{"formula": "PbSTeZn", "sg": "R3m", "xc": "PET-OMAD-S (machine-learned potential)", "lowest optical phonon at the zone centre (negative if imaginary) [cm⁻¹]": 53.87}
{"formula": "CaHfO6PbZr", "sg": "F-43m", "xc": "MACE-MPA-0 (machine-learned potential)", "lowest optical phonon at the zone centre (negative if imaginary) [cm⁻¹]": -207.5}
{"formula": "InS", "case": "sheet, +1.5% uniaxial strain along a shortest lattice vector", "xc": "PET-OMAD-S (machine-learned potential)", "lowest optical phonon at the zone centre (negative if imaginary) [cm⁻¹]": 32.95}
{"formula": "HfMgO6SrTi", "sg": "Pmmm", "xc": "GGA-PBE", "lowest optical phonon at the zone centre (negative if imaginary) [cm⁻¹]": -246.6}
{"formula": "SiGe", "sg": "P3m1", "case": "+1.5% uniaxial strain along [0001]", "xc": "GGA-PBEsol", "lowest optical phonon at the zone centre (negative if imaginary) [cm⁻¹]": 45.39}
{"formula": "AlFe2InSc4", "sg": "Pmmm", "xc": "PET-OMat-S (machine-learned potential)", "lowest optical phonon at the zone centre (negative if imaginary) [cm⁻¹]": 70.51}
{"formula": "Janus SSeSn", "sg": "P3m1", "case": "+2.4% uniaxial strain along [11-20]", "xc": "PBE+D3(BJ)", "lowest optical phonon at the zone centre (negative if imaginary) [cm⁻¹]": 139.3}
{"formula": "antifluorite Rb2Te", "sg": "Fm-3m", "xc": "LAK", "lowest optical phonon at the zone centre (negative if imaginary) [cm⁻¹]": 73.42}
{"formula": "α-quartz GeO2", "sg": "P3221", "xc": "GGA-PBE", "lowest optical phonon at the zone centre (negative if imaginary) [cm⁻¹]": 110.4, "mean electronic relative permittivity": 3.125, "long-wavelength refractive index (mean over directions)": 1.768, "birefringence (extraordinary less ordinary index)": 0.031, "experimental value": "refractive index = 1.735 (quartz), size of the birefringence = 0.04 (hexagonal); GeO2 (P42/mnm): electronic permittivity = 4.4 (along c)"}
{"formula": "CaIn2Li", "sg": "F-43m", "xc": "RPBE", "lowest optical phonon at the zone centre (negative if imaginary) [cm⁻¹]": 86.35}
{"formula": "YGa2AlN4", "sg": "P-42m", "xc": "SevenNet-l3i5 (machine-learned potential)", "lowest optical phonon at the zone centre (negative if imaginary) [cm⁻¹]": 147.4}
{"formula": "Au2Ti", "sg": "I4/mmm", "case": "+1.6% biaxial strain in the (001) plane, other dimensions held", "xc": "r²SCAN", "lowest optical phonon at the zone centre (negative if imaginary) [cm⁻¹]": 106.6}
{"formula": "InLiTe2", "sg": "P3m1", "case": "+0.75% biaxial strain in the (0001) plane", "xc": "GGA-PBE", "lowest optical phonon at the zone centre (negative if imaginary) [cm⁻¹]": 29.86}
{"formula": "Al3As7GaIn3", "sg": "R3m", "xc": "MACE-MPA-0 (machine-learned potential)", "lowest optical phonon at the zone centre (negative if imaginary) [cm⁻¹]": 26.81}
{"formula": "NdO6PbTaZn", "sg": "F-43m", "xc": "SevenNet-l3i5 (machine-learned potential)", "lowest optical phonon at the zone centre (negative if imaginary) [cm⁻¹]": -240.7}
{"formula": "rock-salt CTa", "sg": "Fm-3m", "case": "-3% biaxial strain in the (001) plane, other dimensions held", "xc": "PET-OMat-S (machine-learned potential)", "lowest optical phonon at the zone centre (negative if imaginary) [cm⁻¹]": 491.1}